Cu4InBi in No. 187 / PET-OMat-S (machine-learned potential) / volume: 17 Å³ per atom
Cu6ZnBi in No. 25 / PBE / volume: 14 Å³ per atom
SnSiC2 in P63mc / PBE / volume: 13 Å³ per atom
alpha-quartz SiO2, under uniaxial strain of -3% in the [1-100] direction / non-SCC DFTB (tight binding) / volume: 12 Å³ per atom [observed: unstrained SiO2 (P3221): volume 12.55 Å³/atom (diffraction)]
Li4AsH in No. 88, under uniaxial strain of -2.25% in the [001] direction / revPBE / volume: 16 Å³ per atom
TiO2 in No. 194 / PBEsol / volume: 24 Å³ per atom [observed: TiO2 (P42/mnm): volume 10.39 Å³/atom (diffraction)]
PbGeCSe in No. 160 / rev-vdW-DF2 / volume: 20 Å³ per atom
ZrTi7N8 in No. 12, biaxial ε∥ = +0.5%, (001) plane / PBEsol / volume: 10 Å³ per atom